DFT results

| Crystal | Space group | System | Functional | Remark | Result | expt. |
|---|---|---|---|---|---|---|
| Ca1 Rb1 Sb1 | P4/nmm, No. 129 | - | r2SCAN+rVV10 | - | pressure derivative of the average refractive index (dn/dP) 2.22 10⁻³ per GPa; max. stress optical coefficient (SOC) 26.27 per TPa; maximum acousto-optic figure of merit M<sub>2</sub> for longitudinal waves 8.20 10⁻¹⁵ s³/kg; max. Brillouin FOM (n⁷p²/ρv) 96.6 10⁻⁹ m² s/kg | - |
| F1 La1 S1 | P4/nmm, No. 129 | - | DFT-r2SCAN | - | calculated smallest direct band-gap energy E<sub>g</sub>,dir 1.87 eV | optical gap = 2.8 eV (at an unstated temperature) |
| NaSr2SbO | P4/mmm | - | G₀W₀@r2SCAN (with r2SCAN's spin-orbit coupling added) | - | smallest direct bandgap in single-shot GW (G₀W₀) with spin–orbit effects 1.45 eV; calculated minimum direct gap minus fundamental gap from G0W0 with spin-orbit coupling 0.00 eV | - |
| chalcopyrite LiAlTe<sub>2</sub> | - | - | DFT-r2SCAN | - | density 3.98 g/cm3; formation energy with respect to competing phases -57 meV/atom; E<sub>coh</sub> 3.28 eV/atom | - |
| Ca2 O6 Sr1 | I4/mmm, No. 139 | - | DFT-r2SCAN | - | density 3.85 g/cm3; formation energy with respect to competing phases 86 meV/atom; E<sub>coh</sub> 4.61 eV/atom | - |
| Li2 Se3 Sn1 | Cc, No. 9 | - | DD-r2SCANH with spin-orbit coupling | - | E<sub>g</sub>^dir − E<sub>g</sub> (DD-r2SCANH) 0.00 eV | - |
| CsCdBr3 | P63/mmc | - | r2SCAN+rVV10 | - | density 4.79 g/cm3; formation energy with respect to competing phases -19 meV/atom; E<sub>coh</sub> 2.81 eV/atom | density = 4.77 g/cm³ (hexagonal) |
| Ba1 Br3 Cl1 Pb1 | Pmn2<sub>1</sub>, No. 31 | - | DFT-HSE06 | - | calculated smallest direct band-gap energy E<sub>g</sub>,dir 4.33 eV; calculated E<sub>gap</sub> with SO coupling 3.58 eV | - |
| As3 Rb1 Zn4 | P4/mmm, No. 123 | - | r2SCAN+rVV10 | - | magnetization M 0.00 μB/atom | - |
| Cl1 O28 Re7 Sr4 | P2, No. 3 | - | DFT-r2SCAN | without LO-TO splitting | ω<sub>max</sub>(Γ) 1030 cm^-1 | - |
| Li4MoB4 | P-3m1 | - | linear response in PBEsol | - | EPC constant λ 0.43 | - |
| As4 Ir1 Re1 | P2<sub>1</sub>2<sub>1</sub>2, No. 18 | - | DFT-r2SCAN | - | enthalpy of formation -0.30 eV/atom | - |
| In2 Li1 Mg1 | P4/mmm, No. 123 | wavelength: 225, thickness: 10 | r2SCAN, for the best-conducting or the mean polarisation | - | first plasmon energy E<sub>p</sub> (best-conducting or mean polarisation) 11.50 eV | - |
| N4 Nb3 | Amm2, No. 38 | - | DFT-PBEsol | - | resistivity of a square wire of width 8 nm at 300 K 47.6 μΩ-cm | - |
| Ca2 H5 Ni1 Rh1 | P4/mmm, No. 123 | - | DFT-r2SCAN | - | r2SCAN square-wire resistivity ρ (w = 8 nm, T = 300 K) 10.4 μΩ-cm | - |
| TlCuBe2Te4 | Pc | - | DFT-HSE06 | - | calculated smallest direct band-gap energy E<sub>g</sub>,dir 1.05 eV | - |